Computed values

| Compound | Space group | Case | Theory | Remark | Result | lab value |
|---|---|---|---|---|---|---|
| B19 TiPt | Pmma | uniaxially strained by +4.5% along [001] | DFT-PBEsol | - | volume 15.4 Å³/atom | unstrained TiPt (Pm-3m): volume 16.26 Å³/atom (diffraction) |
| cubic molybdenum | Im-3m | - | HSE12s | - | computed band gap 0.00 eV | band gap 0 eV (a metal, no gap) |
| Ti4C3 | C2/m | - | DFT-HSE06 | - | density of states within about 0.2 eV of the Fermi level 0.274 states/eV per atom | - |
| monoclinic ZnAl2SnN4 | Pm | - | DFT-HSE06 | - | lowest optical phonon at the zone centre (negative if imaginary) 119.2 cm⁻¹ | - |
| tetragonal lanthanum nickel borocarbide | I4/mmm | - | PET-OMat-S (machine-learned potential) | without LO-TO splitting | highest zone-center phonon frequency 1240 cm-1 | - |
| calcite lutetium borate | - | - | DFT-r2SCAN | - | formation energy -3.35 eV/atom | - |
| wurtzite GaN | P63mc | +2.25% shear strain between [11-20] and [1-100] | DFT-r2SCAN | - | mean distance to the nearest neighbour 1.942 Å; shortest distance from Ga to its first shell of neighbours 1.942 Å; longest distance from Ga to its first shell of neighbours 1.953 Å | - |
| tetragonal BaAl2Sn2 | I4/mmm | - | rev-vdW-DF2 | - | lowest optical phonon at the zone centre (negative if imaginary) 47.85 cm⁻¹ | - |